Calculated properties

Compound; Space group; Case; Functional; Remark; Result; experiment
Be2Zn2TeSe3; Pm; -1% biaxial strain in the (100) plane; DFT (r2SCAN); -; volume 20.9 Å3/atom; -
SnGe3; I-42d; -; DFT (r2SCAN); without LO-TO splitting; maximum zone-center phonon frequency (no LO-TO splitting) 276 cm⁻¹; -
BrHIY; P6_3mc; -1% [0001] uniaxial strain; HSE06+BSE; -; RI at 589 nm (incl. excitons) 2.469; -
Ga2MgN4Si; I-42m; +1.5% (001) biaxial strain; DFT (PBEsol); -; volume 11.1 Å3/atom; -
O8Sb2SnSr; C2/m; -; HLE17; doubtful; orientationally averaged effective hole mass (harmonic average) 3.459 m₀; -
AgInO8Te2; C2/m; -; MACE-MPA-0 (machine-learned potential); -; formation enthalpy -1.01 eV per atom; -
ordered Hf0.5Zr1.5Cu; P4mm; -; vdW-DF3-opt1; -; volume 18.6 Å3/atom; -
AuPtSrZn; R3m; -; hybrid DFT (HSE06); -; volume 23.0 Å3/atom; -
Ag2Br3IK6; C2; -; hybrid DFT (HSE06); -; calculated minimum direct band gap 2.375 eV; -
HfSe2SnTe2; P-3m1; -; HSE06+D3(BJ); without LO-TO splitting; maximum zone-center phonon frequency (no LO-TO splitting) 256 cm⁻¹; -
Au3CdZr2; P4/mmm; -; PET-OMAD-S (machine-learned potential); -; bulk modulus B0 118 GPa; -
MnTe5; P2/m; -; MS1; -; formation enthalpy -0.13 eV per atom; -
BaSiZn; P6_3/mmc; -; r2SCAN+D4; -; volume 26.6 Å3/atom; volume = 26.90 Å³/atom (diffraction)
Cu2Na; Fd-3m; -; r2SCAN+SOC; -; formation enthalpy 0.13 eV per atom; -
CdPb3Sn2Se4Te2; C2; -; hybrid DFT (HSE06); -; volume 29.6 Å3/atom; -
Hf3S6Se4Zr2; P3m1; -; HSE06+D3(BJ); -; "calculated minimum direct band gap 1.385 eV; orientationally averaged effective hole mass (harmonic average) 0.273 m₀; GH 32.43 GPa; polycrystalline Young's modulus (Hill) 78.41 GPa; C11 145.8 GPa; C12 27.34 GPa"; -
Bi3I4SbTe4; P3m1; -; DFT-LDA; -; "orientationally averaged effective hole mass (harmonic average) 0.580 m₀; GH 14.95 GPa; polycrystalline Young's modulus (Hill) 37.67 GPa; C11 56.46 GPa; C12 16.33 GPa; C13 16.03 GPa"; -
MAX-phase CGaZr2; -; -; DFT (r2SCAN); -; volume 17.0 Å3/atom; -
AgCuTi; I4mm; -; SevenNet-l3i5 (machine-learned potential); -; bulk modulus B0 123 GPa; -
Br2HK; R-3m; -; WC; -; volume 36.4 Å3/atom; -
ScHf3Zr2; P-62m; -; sX-LDA; -; calculated E_gap 0.00 eV; -
Br2CY2; R-3m; -; rVV10; without LO-TO splitting; maximum zone-center phonon frequency (no LO-TO splitting) 488 cm⁻¹; -
aluminium oxide; R3m; +1.5% (0001) biaxial strain; DFT (r2SCAN); -; "total energy per atom referenced to zero strain 6.922 meV per atom; mean biaxial stress (tension positive) 8.399 GPa"; -
AgY3Zn2; P4/mmm; -; DFT (PBEsol); -; "DOS within ~0.2 eV of EF 0.948 states/eV per atom; GH 33.57 GPa; polycrystalline Young's modulus (Hill) 86.69 GPa; C11 99.82 GPa; C12 57.02 GPa; C13 52.14 GPa"; -